DFT results

(010) ZrP2 surface [Pnma, #62], 7.0-Å-thick slab | PBEsol | work function 4.46 eV
GeSi3C3Sn [R3m], (11-20) surface, 5.0 Å film | r²SCAN | work function 4.66 eV
(110) Heusler AlRu2Nb surface, 8.7-Å-thick slab | PBE | work function 4.48 eV
TaWS4, sheet | WC | work function 5.85 eV
(110) AlFe surface [Pm-3m, #221], 4.0-Å-thick slab | PW91 | work function 4.38 eV
WNbTaS6 [Cm, #8], atomically thin sheet, N = 2 layers | optB88-vdW (remark: doubtful) | work function 5.94 eV
(110) half-Heusler BiNiMg surface, 6.7-Å-thick slab | PBE | work function 4.11 eV
(100) AlNi surface [C2/m, #12], 16.0-Å-thick slab | PBEsol | work function 4.53 eV; vs measured: AlNi (CsCl structure (B2), Pm-3m): work function = 4.81 eV ((110) face, photoemission low-energy cutoff)
(101) CuAl2-type NiZr2 surface, 4.1-Å-thick slab | PW91 | work function 2.91 eV
Fe3Ge, slab model of the (111) surface, thickness ~8 Å, Os replacing the outermost Fe atoms | PBE | work function 4.67 eV
(10-10) Ni2Pd surface [P-3m1, #164], 4.6-Å-thick slab | PBE | work function 4.81 eV
(100) Ni4WTi surface [C2/m, #12], 7.7-Å-thick slab | revPBE | work function 4.38 eV
(111) Cs2GeI6 surface [Fm-3m, #225], 6.5-Å-thick slab | PBE | work function 5.51 eV
TaNb3Ru4, (010) film, about 12 Å thick (on the ordered crystal's own axes), with W for the outermost Nb | r²SCAN | work function 4.85 eV
TaN, (11-20) film, about 10 Å thick | SCAN | work function 4.62 eV
IrO2, slab model of the (100) surface, ~11 Å thick | PBE | work function 6.03 eV